{"compound": "delafossite copper aluminum oxide", "space_group": "R-3m, No. 166", "system": "(0001)-plane biaxial strain: -0.5%", "method": "GGA-PBEsol", "average volume per atom [A^3/atom]": 9.8, "measured": "unstrained CuAlO2 (R-3m): volume 10.04 Å³/atom (diffraction)"}